compound	symmetry	case	measured	theory	cell volume per atom [Å³ per atom]
YLa3O6	Pm, no. 6	-	-	DFT (r2SCAN)	15.7
lanthanum scandium oxide	P3m1, no. 156	-	LaScO3 (Pnma): volume = 13.31 Å³/atom (diffraction)	DFT (PBE)	14.2
1T-platinum(IV) selenide	P-3m1, no. 164	-	volume = 20.18 Å³/atom (diffraction)	r²SCAN+rVV10	21.3
Zr3HfO8	C2/c, no. 15	-	-	MACE-MPA-0 (machine-learned potential)	11.7
TlSe-type thallium indium selenide	-	-	volume = 27.90 Å³/atom (diffraction)	DFT (LDA)	26.0
GeSb2Se2Te2	R3m, no. 160	biaxially strained by -1.6% in the (0001) plane	-	rev-vdW-DF2	28.1
Pb4SeS3	Pm-3m, no. 221	biaxially strained by +2.4% in the (001) plane	-	DFT (PBE)	29.1
SbVO4	Cmmm	-	-	CHGNet 0.3.0 (machine-learned potential)	11.6
Ni4PdPtFe2	Pmmm, no. 47	-	-	PET-OMat-S (machine-learned potential)	12.4
SrSc2SnO6	R32	at 4 GPa	-	rigid-ion Morse (force field)	12.5
GaInNSb	P3m1, no. 156	biaxially strained by +2% in the (0001) plane	-	MACE-MPA-0 (machine-learned potential)	23.0
As2P5I3	Cm, no. 8	at 2 gigapascals	-	PBE+D3(BJ)	23.3
GaInCu2O4	P2/m, no. 10	-	-	DFT (r2SCAN)	12.3
hafnium diboride	P6/mmm, no. 191	at 16 gigapascals	HfB2 (P6/mmm) at ambient pressure: volume = 9.90 Å³/atom (diffraction)	MS2	9.2
TiSnS4	P3m1	-1% biaxial strain in the (0001) plane	-	MACE-MPA-0+D3(BJ) (machine-learned potential)	20.3
Sn4Pd	Ccce, no. 68	biaxially strained by -1.5% in the (100) plane	unstrained Sn4Pd (Ccce): volume = 23.55 Å³/atom (diffraction)	DFT (PBE)	24.5
In2GaAs2Sb	Cm	-	-	DFT (r2SCAN)	28.6
TaNb5N6	Pmm2	-1% uniaxial strain along [100]	-	DFT (PBE)	10.8
FeHf3Si3	Pnma, no. 62	-	-	DFT (PBE)	16.1
NbTa2VN4	P3m1, no. 156	-	-	DFT (PBE)	12.5
Cd2BiCl	R3m	-	-	DFT (PBEsol)	34.0
Al2TaTi	P3m1, no. 156	biaxially strained by -1.2% in the (0001) plane	-	SevenNet-l3i5 (machine-learned potential)	16.9
SnMg2SiO6	R3, no. 146	-	-	DFT (r2SCAN)	9.9
Ni4ZnO5	Immm	-1.5% biaxial strain in the (001) plane	-	DFT (PBEsol)	8.9
lanthanum yttriate	P3m1, no. 156	uniaxially strained by +0.75% along [0001]	-	PET-OMAD-S+D3(BJ) (machine-learned potential)	14.6
Zr3S	P6_322, no. 182	-	-	DFT (PBE)	21.8
InGa5N6	Cm	-	-	PET-OMAD-S (machine-learned potential)	12.0
wurtzite aluminium arsenide	-	-	AlAs (F-43m): volume = 22.67 Å³/atom (diffraction)	GFN1-xTB (tight binding)	21.7
boron nitride	P-6m2, no. 187	biaxially strained by -0.8% in the (0001) plane	unstrained BN (F-43m): volume = 5.91 Å³/atom (diffraction)	GFN1-xTB (tight binding)	9.1
CsCl-type cobalt monosilicide	Pm-3m, no. 221	biaxially strained by +3.6% in the (111) plane	-	DFT (PBEsol)	10.9
Cd3S2Te	I4/mmm, no. 139	-	-	DFT (PBE)	23.7
V2O	C222	-	-	DFT (PBE)	11.3